When ordered Mg0.5Zn0.5 in Pmmn is calculated with DFT (PBEsol), the volume is 17.3 Å³/atom. When TiBi2AlO6 in R-3 is calculated with DFT (PBEsol), the volume is 11.4 Å³/atom. When Ti2CO2 in I-4m2 is calculated with PBE+D3(BJ), the volume is 12.6 Å³/atom. When NiCdSb4 in P21/c is calculated with DFT (PBE), the volume is 24.9 Å³/atom. When TaNbN in P3m1 is calculated with DFT (PBEsol), the volume is 13.3 Å³/atom. When MgZnSe2 in P63mc is calculated with DFT-LDA, the volume is 24.0 Å³/atom. We ran MACE-MPA-0 (machine-learned potential) on ordered CoGe0.5Si0.5 in P21 and found that its volume is 11.5 Å³/atom. We ran DFT-LDA on Ba2ZrRuO6 in C2/m (remark: doubtful) and found that its volume is 13.5 Å³/atom. When InAl2AsSb2 in I-4m2 is calculated with DFT-LDA, the volume is 28.0 Å³/atom. We ran PET-OMAD-S (machine-learned potential) on InAl3N4 in Cm and found that its volume is 11.6 Å³/atom. When Zr3GeO8 in I-42m is calculated with rigid-ion Morse (force field), the volume is 11.1 Å³/atom. When Zr3GeO8 (I-42m) is measured, the volume is 10.91 Å³/atom (diffraction). When CoAgSn2 in Pmn21 is calculated with DFT (PBEsol), the volume is 18.4 Å³/atom. When HfTe2 (hafnium(IV) telluride) in Fd-3m is calculated with r2SCAN meta-GGA, the volume is 32.0 Å³/atom. When Hf2Ga in I4/mcm is calculated with PET-OMAD-S (machine-learned potential), the volume is 19.1 Å³/atom. Measurements on it find a volume of 19.74 Å³/atom (diffraction). When Ti2FeCoO6 in R3 is calculated with MACE-MPA-0 (machine-learned potential), the volume is 10.9 Å³/atom. When Al3AsSb2 in Imm2 is calculated with r2SCAN meta-GGA, the volume is 27.2 Å³/atom. We ran EAM (force field) on MgPb in Pmma (remark: doubtful: it relaxed to a cell whose proportions differ from the given one's by over 8%) and found that its volume is 25.7 Å³/atom. When NiAs-type CrSb in P63/mmc is calculated with DFT (PBEsol), the volume is 19.3 Å³/atom. Experimentally, CrSb (P63/mmc) has a volume of 19.88 Å³/atom (diffraction). When Zn2PBr in P2 is calculated with DFT (PBEsol), the volume is 20.8 Å³/atom. When Mn2InB2 in Cmmm is calculated with SevenNet-0 (machine-learned potential), the volume is 10.5 Å³/atom. We ran DFT (PBEsol) on HfTaN2 in P-6m2 and found that its volume is 10.9 Å³/atom. We ran DFT (PBEsol) on GaB3Sb2P2 in Cmm2 and found that its volume is 16.6 Å³/atom. We ran DFT-LDA on Ba2ZrSnO6 in P4/mmm and found that its volume is 13.9 Å³/atom. We ran PBE+U on tausonite (strontium titanium oxide) and found that its volume is 12.4 Å³/atom. In experiments on it, the volume is 11.91 Å³/atom (diffraction). We ran PBE+D3(BJ) on ordered W0.75Mo0.25Se2 in Pm and found that its volume is 20.3 Å³/atom. We ran WC on CsK3 in Fm-3m (remark: doubtful: the pseudopotential, basis or grid may have caused an error) and found that its volume is 67.9 Å³/atom. When LaY3Al4O12 in Im-3m is calculated with DFT (PBE), the volume is 10.5 Å³/atom. We ran r2SCAN+D3(BJ) on NaLiTaNbO6 in R3 and found that its volume is 11.2 Å³/atom. When cubic strontium hafnium oxide in Pm-3m is calculated with CHGNet 0.3.0 (machine-learned potential), the volume is 14.2 Å³/atom. When D011 nickel trialuminide is calculated with PET-OMat-S (machine-learned potential), the volume is 14.7 Å³/atom. We ran SevenNet-0+D3(BJ) (machine-learned potential) on ordered Cs0.75Rb0.25H in Pm-3m and found that its volume is 30.2 Å³/atom. When Na3Ag2F5 in Immm is calculated with DFT (PBE), the volume is 14.3 Å³/atom.